Relaxed structures from a DFT study of Re on Pb's site in Pb2ZrTiO6 (R3m)

They can include metastable forms and reference structures, such as a clean host or a free molecule. Learned potentials proposed many of the starting structures, and made any amorphous part.

A periodic cell (36 O, 12 Pb, 6 Ti and 6 Zr atoms), relaxed in DD-RSH-CAM:
60
Lattice="5.7339 -6.621 -4.7477 -2.867 8.2762 -4.7477 5.7339 6.621 4.7477" pbc="T T T"
O 4.229 2.458 -7.636
Pb 2.979 4.898 -7.155
Ti 2.799 1.622 -6.234
O 5.673 -1.677 -5.326
O 4.28 0.816 -5.346
O 2.908 3.287 -5.321
O 1.418 5.779 -5.323
O 4.32 5.769 -5.336
O 7.163 5.794 -5.331
Pb 5.615 3.267 -4.74
Pb -2.789 8.252 -4.729
Pb 2.943 8.269 -4.72
Zr 5.745 -0.037 -3.873
Zr 2.798 4.935 -3.865
Zr 8.519 4.929 -3.867
O 4.169 -0.851 -2.887
O 7.215 -0.919 -2.878
O 5.617 1.732 -2.885
O 1.313 4.056 -2.864
O 4.363 4.12 -2.898
O 7.051 4.052 -2.858
O 2.939 6.699 -2.884
O 8.671 6.706 -2.892
O 1.542 9.034 -2.868
O 7.279 9.049 -2.861
O 4.23 9.054 -2.897
Pb 3.01 1.58 -2.412
Pb 8.719 1.597 -2.4
Pb -0.209 6.544 -2.42
Pb 5.513 6.552 -2.422
Ti 2.889 -1.687 -1.489
Ti 8.617 -1.68 -1.488
Ti 0.032 3.277 -1.48
Ti 5.766 3.288 -1.483
Ti 2.798 8.254 -1.479
O 2.849 -0.023 -0.582
O 8.574 -0.022 -0.577
O 4.281 2.467 -0.594
O 7.118 2.473 -0.556
O 10.009 2.46 -0.597
O 5.678 4.94 -0.575
O 4.27 7.423 -0.598
O 2.896 9.911 -0.573
O 4.314 12.395 -0.593
O 1.375 2.478 -0.546
O 1.441 7.446 -0.545
O 7.181 7.44 -0.546
Pb 2.882 4.947 0.014
Pb 8.6 4.94 0.024
Pb 5.642 9.929 0.026
Zr 2.91 1.627 0.888
Zr 8.64 1.627 0.89
Zr 5.738 6.606 0.873
O 4.358 10.751 1.841
O 2.854 3.397 1.858
O 8.58 3.398 1.856
O 7.207 5.711 1.869
O 4.175 5.771 1.865
O 5.62 8.367 1.862
Pb 5.83 3.285 2.344

A periodic cell (36 O, 11 Pb, 1 Re, 6 Ti and 6 Zr atoms, charge -2, net moment 1 μB), relaxed in HSE06:
60
Lattice="5.7339 -6.621 -4.7477 -2.867 8.2762 -4.7477 5.7339 6.621 4.7477" pbc="T T T"
O 2.993 0.163 -7.638
O 1.605 2.529 -7.608
O 4.269 2.605 -7.638
Ti 2.829 1.602 -6.223
O 7.23 5.841 -5.352
O 5.561 -1.597 -5.269
O 4.329 0.925 -5.349
O 2.96 3.352 -5.31
O 4.43 5.764 -5.336
O 1.459 5.968 -5.242
Pb 5.462 3.304 -4.904
Zr 2.71 4.912 -3.89
Zr 8.524 4.939 -3.882
Zr 5.716 0.013 -3.823
O 4.41 4.295 -2.971
O 4.013 -0.791 -2.909
O 5.593 1.917 -2.922
O 7.195 -0.824 -2.799
O 1.57 9.068 -2.825
O 1.317 4.164 -2.733
O 7.083 4.21 -2.745
O 2.945 6.64 -2.66
O 4.344 9.198 -2.653
Pb 5.953 -3.595 -2.641
Pb 8.825 1.432 -2.533
Pb -0.188 6.406 -2.452
Pb 5.433 6.437 -2.523
Re 4.101 0.964 -1.786
Ti 2.878 -1.684 -1.554
Ti 8.652 -1.741 -1.555
Ti 0.067 3.24 -1.533
Ti 5.771 3.318 -1.544
Ti 2.751 8.212 -1.503
O 2.635 -0.011 -0.609
O 8.706 0.021 -0.6
O 9.932 2.603 -0.565
O 4.166 2.723 -0.648
O 5.582 5.051 -0.587
O 4.349 12.32 -0.588
O 7.031 2.515 -0.479
O 7.218 7.503 -0.517
O 4.316 7.582 -0.492
O 2.925 9.937 -0.473
O 1.259 2.571 -0.388
O 1.46 7.495 -0.443
Pb 5.386 9.775 -0.269
Pb 5.955 -0.174 -0.193
Pb 8.76 4.733 -0.177
Pb 2.939 4.941 -0.089
Pb 0.107 -0.011 -0.039
Zr 3.03 1.594 0.74
Zr 8.625 1.587 0.865
Zr 5.839 6.607 0.854
O 2.896 3.436 1.826
O 4.155 5.866 1.802
O 8.641 3.398 1.851
O 7.077 5.569 1.935
O 4.358 10.85 1.899
O 5.584 8.372 1.957
Pb 5.908 3.283 2.282

A periodic cell (36 O, 11 Pb, 1 Re, 6 Ti and 6 Zr atoms, charge +1, net moment 4 μB), relaxed in HSE06:
60
Lattice="5.7339 -6.621 -4.7477 -2.867 8.2762 -4.7477 5.7339 6.621 4.7477" pbc="T T T"
O 4.228 2.354 -7.693
Ti 2.831 1.688 -6.242
O 4.277 0.742 -5.352
O 2.886 3.308 -5.372
O 5.763 -1.709 -5.332
O 7.195 5.786 -5.347
O 1.521 5.917 -5.34
O 4.452 5.702 -5.129
Pb 5.611 3.514 -4.967
Pb 2.984 -1.495 -4.924
Pb 2.819 8.237 -4.753
Pb 8.508 8.238 -4.762
Zr 5.733 0.024 -3.867
Zr 2.757 4.935 -3.874
Zr 8.505 4.949 -3.886
O 4.269 -1.096 -3.018
O 6.883 4.027 -2.974
O 1.102 4.208 -3.01
O 8.565 6.647 -2.865
O 1.443 8.905 -2.855
O 4.241 8.994 -2.881
O 7.217 8.971 -2.873
O 7.2 -0.934 -2.794
O 2.899 6.625 -2.809
O 3.981 3.749 -2.679
O 5.278 1.576 -2.637
Pb 5.546 -3.165 -2.53
Pb 8.894 1.711 -2.463
Pb -0.088 6.665 -2.48
Pb 5.637 6.809 -2.487
Re 3.363 1.926 -2.025
Ti 2.826 -1.63 -1.575
Ti 0.08 3.334 -1.555
Ti 8.54 -1.636 -1.484
Ti 2.821 8.284 -1.468
Ti 5.864 3.383 -1.423
O 3.063 0.214 -0.88
O 1.735 2.53 -0.867
O 8.668 -0.035 -0.559
O 7.283 2.583 -0.585
O 5.725 4.998 -0.615
O 7.186 7.437 -0.565
O 2.872 9.914 -0.589
O 10.195 2.435 -0.498
O 1.462 7.439 -0.454
O 4.274 7.436 -0.548
O 4.43 12.484 -0.448
O 4.528 2.567 -0.227
Pb 2.95 5.12 -0.068
Pb 5.578 10.034 -0.123
Zr 2.869 1.673 0.907
Zr 8.587 1.691 0.87
Zr 5.834 6.671 0.871
O 4.267 5.688 1.83
O 7.233 5.596 1.86
O 5.588 8.363 1.875
O 4.202 10.629 1.944
O 2.875 3.306 2.004
O 8.68 3.307 2.026
Pb 5.599 3.469 2.19

A periodic cell (36 O, 11 Pb, 1 Re, 6 Ti and 6 Zr atoms, charge -2, net moment 1 μB), relaxed in DD-RSH-CAM with forces of up to 0.16 eV/Å left:
60
Lattice="5.7339 -6.621 -4.7477 -2.867 8.2762 -4.7477 5.7339 6.621 4.7477" pbc="T T T"
O 2.977 0.174 -7.642
O 1.624 2.551 -7.641
O 4.289 2.625 -7.585
Ti 2.824 1.596 -6.237
O 7.277 5.9 -5.36
O 5.552 -1.589 -5.273
O 4.316 0.937 -5.343
O 2.943 3.349 -5.311
O 4.466 5.761 -5.321
O 1.455 5.958 -5.237
Pb 5.409 3.251 -4.952
Zr 2.696 4.914 -3.875
Zr 8.5 4.934 -3.87
Zr 5.746 0.01 -3.807
O 4.39 4.269 -2.956
O 4.049 -0.797 -2.893
O 5.632 1.922 -2.938
O 1.569 9.055 -2.853
O 7.228 -0.823 -2.778
O 1.302 4.17 -2.733
O 7.063 4.248 -2.735
O 2.944 6.636 -2.655
Pb 5.862 -3.658 -2.65
O 4.337 9.199 -2.649
Pb 8.873 1.447 -2.498
Pb 5.436 6.396 -2.531
Pb -0.181 6.42 -2.42
Re 4.132 0.969 -1.807
Ti 8.618 -1.744 -1.577
Ti 5.76 3.291 -1.569
Ti 2.863 -1.694 -1.545
Ti 0.079 3.252 -1.513
Ti 2.756 8.216 -1.501
O 2.668 -0.02 -0.636
O 8.766 0.037 -0.592
O 9.954 2.606 -0.569
O 4.204 2.695 -0.627
O 5.543 5.064 -0.595
O 4.363 12.319 -0.61
O 7.052 2.519 -0.489
O 1.44 7.496 -0.472
O 7.209 7.504 -0.541
O 4.281 7.602 -0.475
O 2.893 9.958 -0.492
O 1.27 2.593 -0.377
Pb 5.937 -0.17 -0.171
Pb 5.357 9.789 -0.247
Pb 8.77 4.741 -0.13
Pb 3.02 4.929 -0.087
Zr 2.99 1.585 0.734
Zr 8.575 1.598 0.861
Zr 5.86 6.619 0.852
O 8.696 3.397 1.842
O 4.189 5.876 1.8
O 2.972 3.45 1.85
O 7.106 5.561 1.901
O 4.344 10.833 1.863
O 5.596 8.378 1.966
Pb 5.814 3.304 2.311
Pb 5.707 6.538 4.683
